GGA-PBEsol gives cubic LuH2 (at 4 GPa) a λep of 0.263 and a 300 K electron mean free path of 12.30 nm. r2SCAN meta-GGA gives CuAl2 (space group Fm-3m) (on the lattice of AuAl2) a λep of 0.378 and a 300 K electron mean free path of 16.80 nm. GGA-PBEsol predicts that CsCl-type PdCa (remark: doubtful) has a λep of 0.133. r2SCAN meta-GGA predicts that rock-salt HfC has a λep of 0.189 and a 300 K electron mean free path of 24.82 nm. GGA-PBEsol predicts that LuRh3B (space group Pm-3m) has a λep of 0.254 and a 300 K electron mean free path of 6.833 nm. GGA-PBEsol predicts that ZrN (space group Fm-3m) (on the lattice of ZrC) has a λep of 0.847 and a 300 K electron mean free path of 4.422 nm. Measurements on unstrained ZrN (Fm-3m) find an electron–phonon coupling constant of 0.6266 (by McMillan's formula). GGA-PBEsol predicts that C15 YAl2 has a λep of 0.404 and a 300 K electron mean free path of 6.224 nm. GGA-PBEsol predicts that Hf3TiN4 (space group Pm-3m) has a λep of 0.831 and a 300 K electron mean free path of 4.057 nm. GGA-PBEsol gives TiOs (space group Pm-3m) (on the lattice of HfOs) a λep of 0.107 and a 300 K electron mean free path of 39.00 nm. GGA-PBEsol gives Ta3Sb (space group Pm-3n) a λep of 0.326 and a 300 K electron mean free path of 6.351 nm. GGA-PBEsol gives L12 TiPd3 (remark: doubtful) a λep of 0.067. r2SCAN meta-GGA gives bcc W a λep of 0.258 and a 300 K electron mean free path of 19.17 nm. When it is measured, the electron–phonon coupling constant is 0.26 (femtosecond pump-probe reflectivity). r2SCAN meta-GGA predicts that NiAs-type VP (space group P63/mmc) (remark: doubtful) has a λep of 0.273. r2SCAN meta-GGA predicts that rock-salt SnAs has a λep of 0.545 and a 300 K electron mean free path of 10.39 nm. In experiments on it, the electron–phonon coupling constant is 0.66 (single crystal, by McMillan's formula, inverted McMillan equation from Tc and calorimetric Debye temperature). r2SCAN meta-GGA predicts that face-centered cubic Zr has a λep of 1.315 and a 300 K electron mean free path of 1.927 nm. In the lab, Zr (hcp, P63/mmc) shows an electron–phonon coupling constant of 0.41. GGA-PBEsol predicts that fcc Al (+0.5% uniaxial strain along [110]) has a λep of 0.412 and a 300 K electron mean free path of 22.76 nm. Experimentally, unstrained Al (Fm-3m) has an electron–phonon coupling constant of 0.38 (by McMillan's formula, inverted McMillan formula from Tc and the Debye temperature). GGA-PBEsol predicts that NbW7 (space group Im-3m) (remark: doubtful) has a λep of 0.225. GGA-PBEsol gives A15 V3Pt (space group Pm-3n) (remark: doubtful) a λep of 1.195 and a 300 K electron mean free path of 0.942 nm. r2SCAN meta-GGA predicts that ZrTaSi (space group Ima2) has a λep of 0.364 and a 300 K electron mean free path of 5.695 nm. GGA-PBEsol gives AlB2-type VB2 (space group P6/mmm) (+4.5% shear strain between [0001] and [11-20]) a λep of 0.316 and a 300 K electron mean free path of 9.482 nm. GGA-PBEsol gives B2 TiRu a λep of 0.140 and a 300 K electron mean free path of 34.11 nm. r2SCAN meta-GGA gives face-centered cubic Pt (remark: doubtful) a λep of 0.691. As measured, it has an electron–phonon coupling constant of 0.6 (empirical, from tunnelling, Tc and specific heat). r2SCAN meta-GGA predicts that rock-salt TiC (space group Fm-3m) has a λep of 0.204 and a 300 K electron mean free path of 23.26 nm. GGA-PBEsol gives C15 ZrZn2 (space group Fd-3m) (-2% uniaxial strain along [001]) (remark: doubtful: the k-mesh, or the interpolation on it, may be too coarse) a λep of 0.723.